First-principles data

* rutile GeO2 [P42/mnm]: r2SCAN meta-GGA (remark: without LO-TO splitting) highest-frequency Γ mode without LO–TO splitting 853 cm-1; vs experimental value: highest zone-centre phonon 870 cm⁻¹ (rutile, single crystal, nonpolarized backscattering Raman)
* rhombohedral Cd<sub>2</sub>SeTe [R3m], -3% biaxial strain in the (0001) plane: Stillinger-Weber (force field) volume per atom 29.5 Å³/atom